Calculated properties

compound & space group & system & theory & remark & result & observed \\
\hline
4H-SiC & - & uniaxial strain ∥ [1$\bar{1}$00]: +2.4% & PBE0@PBE & - & calculated lowest direct band-gap energy E$_{dir}$ 4.964 eV & unstrained SiC (cubic, F-43m): smallest direct gap 6.0 eV (300 K) \\
TiSi2O6 & C2 & -0.75% biaxial strain in the (001) plane & MACE-MPA-0+D3(BJ) (machine-learned potential) & - & cell volume per atom 14.2 Å³/atom & - \\
Ba$_2$YInSe$_5$ & Cmc2$_1$ & (001)-plane biaxial strain: +1% & DFT-LDA & - & electron effective mass m* 0.20 m0 & - \\
Fe$_2$Rh$_3$In & P$\bar{3}$m1 & - & DFT (PBEsol) & - & N(E) within ~0.2 eV of E$_F$ 1.036 states/eV per atom; spin polarisation in the vicinity of the Fermi level -79.81 %; largest on-site spin moment 3.146 μ_B & - \\
ZrGe$_3$O$_8$ & P$\bar{4}$m2 & - & optB88-vdW & - & calculated band gap E$_g$ 2.16 eV & - \\
AlB$_5$N$_6$ & Amm2 & under 6 GPa pressure & DFT-LDA & doubtful & directionally averaged hole effective mass (harmonic mean) 1.134 m0 & - \\
Ni2GeO4 & Fd-3m & +0.8% biaxial strain in the (001) plane & DFT (PBEsol) & - & cell volume per atom 9.9 Å³/atom & - \\
Ta2W3NbC6 & Cm & - & DFT (PBEsol) & - & E$_{form}$ -0.22 eV per atom & - \\
R-phase BiFeO$_3$ & - & - & DFT-LDA & - & largest on-site spin moment 3.352 μ_B & ordered moment 3.9 μB (for Fe, give or take 0.2, including the spin that spreads onto neighbouring oxygen, at 5 K, by inelastic neutron scattering, on a single crystal) \\
ZnAg7 & Pmm2 & - & MACE-MPA-0 (machine-learned potential) & - & E$_{form}$ -0.01 eV per atom & - \\
RbCs3BrICl2 & P4/mmm & - & DFT (PBEsol) & - & Hill shear modulus 5.88 GPa; Hill Young's modulus E$_H$ 15.28 GPa; elastic stiffness constant C$_{11}$ 29.43 GPa; elastic stiffness constant C$_{12}$ 3.67 GPa; elastic stiffness constant C$_{13}$ 3.96 GPa & - \\
TiNb$_2$N$_3$ & P$\bar{3}$m1 & - & r2SCAN meta-GGA & - & N(E) within ~0.2 eV of E$_F$ 0.437 states/eV per atom & - \\
Li$_2$PdSe$_2$ & Immm & - & SevenNet-l3i5 (machine-learned potential) & - & cell volume per atom 21.3 Å³/atom & - \\
Sr$_5$FeCr$_4$O$_{14}$ & P$\bar{3}$m1 & - & PBE+U & - & cell volume per atom 13.7 Å³/atom & - \\
NaCaLaBr6 & P312 & - & DFT (PBE) & - & K$_0$ 20 GPa & - \\
Nb$_3$MoRu$_4$ & Pmmm & - & DFT-LDA & doubtful: it includes the strain energy of another functional's geometry & E$_{form}$ -0.04 eV per atom & - \\